Simulation summary

DFT-PBEsol predicts that MnFe3 in Pm-3m, cubic (remark: doubtful) has a calculated band gap of 0.00 eV.
revPBE+D3(BJ) predicts that the (111) surface of fluorite-type LuH2 in Fm-3m (14.5 Å film) has a calculated band gap of 0.00 eV. In the lab, bulk LuH2 (Fm-3m) shows a band gap of 0 eV (a metal, no gap).
DFT-PBEsol predicts that ScGa3O6 in R3, rhombohedral has a calculated band gap of 3.30 eV.
DFT-PBEsol gives the (0 0 1) facet of PdNiSi2 in P21/m, monoclinic (11.7 Å thick film) a calculated band gap of 0.00 eV.
PBE0 predicts that MgHgZn4O6 in Cm, monoclinic has a calculated band gap of 2.25 eV.
DFT (LDA) gives GaInSb2 in P3m1, trigonal a calculated band gap of 0.00 eV. Experiment gives Ga0.5In0.5Sb (alloy, F-43m) a band gap of 0.34 eV.
WC predicts that an atomically thin sheet of MoSeTe in R3m, rhombohedral (2 ML) has a calculated band gap of 0.70 eV.
HSE06@PBE predicts that InAlO3 in R32, rhombohedral has a calculated band gap of 3.89 eV.
DFT (r2SCAN) gives CoPd2Ni3 in Amm2, orthorhombic a calculated band gap of 0.00 eV.
hybrid DFT (HSE06) predicts that an atomically thin sheet of BiSbSeTe2 in P2/m, monoclinic (1L) has a calculated band gap of 1.11 eV.
DFT-PBEsol predicts that Al4Sb3P in P-43m, cubic has a calculated band gap of 0.79 eV.
r2SCAN+D3(BJ) gives SbAsO4 in P21/m, monoclinic a calculated band gap of 3.78 eV.
PBE+D3(BJ) predicts that the (1 1 0) facet of B1 magnesium oxide (22.5 Å thick film) has a calculated band gap of 2.11 eV. Measurements on bulk MgO (Fm-3m) find a band gap of 7.8 eV.
hybrid DFT (HSE06) gives InAlPAs in P3m1, trigonal a calculated band gap of 1.42 eV.
GLLB-SC gives MgZnSe2 in P3m1, trigonal a calculated band gap of 2.94 eV.
GW (G0W0@PBEsol) predicts that In2AlGaO6 in R3, rhombohedral has a calculated band gap of 3.68 eV.
hybrid DFT (HSE06) predicts that the (010) surface of YScInN3 in Imm2 (7.0 Å film) has a calculated band gap of 2.25 eV.
DFT-PBE gives VCoCu in Imm2, orthorhombic a calculated band gap of 0.00 eV.
rVV10 gives the (1 0 0) facet of Ti2SeS in Imm2, orthorhombic (4.9 Å thick film) a calculated band gap of 0.00 eV.
DFT-PBE predicts that the (010) surface of Cs2Rb in Fmmm (18.9 Å film) has a calculated band gap of 0.00 eV.
hybrid DFT (HSE06) gives MgCdGa4O8 in F-43m a calculated band gap of 4.00 eV.
GW (G0W0@PBE) predicts that LaYAl2O6 in R32, rhombohedral has a calculated band gap of 6.84 eV.
HSE06@PBE predicts that an atomically thin sheet of In2SeS in P63mc, hexagonal (3 ML) has a calculated band gap of 1.62 eV.
PBE0@PBE predicts that the (10-10) facet of 4H-silicon carbide (film thickness: 5.3 Å, termination: H) has a calculated band gap of 4.89 eV. Experiment gives bulk SiC (4H, P63mc) a band gap of 3.26 eV (300 K).
HSE06@PBE gives KO3Cl phase II in R3m a calculated band gap of 6.73 eV. When KO3Cl (P21/m) is measured, the band gap is 8.0 eV (reflection and photoemission yield spectra).
DFT-PBE predicts that the (1 0 0) facet of SnSi3 in Pmma, orthorhombic (film thickness: 8.0 Å, termination: H) has a calculated band gap of 0.68 eV.
WC gives Mn2CoNi in P4/mmm a calculated band gap of 0.00 eV.
DFT-PBEsol gives the (1 1 0) facet of TiMoCoAu in P4mm, tetragonal (4.5 Å thick film) a calculated band gap of 0.00 eV.
DFT-PBEsol predicts that Be2Zn3Se2Te3 in Cm has a calculated band gap of 0.74 eV.
DFT (LDA) predicts that the (110) surface of MnCrGe2 in Fm-3m (4.1 Å film) has a calculated band gap of 0.00 eV.
DFT (LDA) gives an atomically thin sheet of WPI in P63mc, hexagonal (2 ML) a calculated band gap of 0.00 eV.
DFT (r2SCAN) gives the (0 1 0) facet of HfTa2Nb2C5 in Imm2, orthorhombic (4.5 Å thick film) a calculated band gap of 0.00 eV.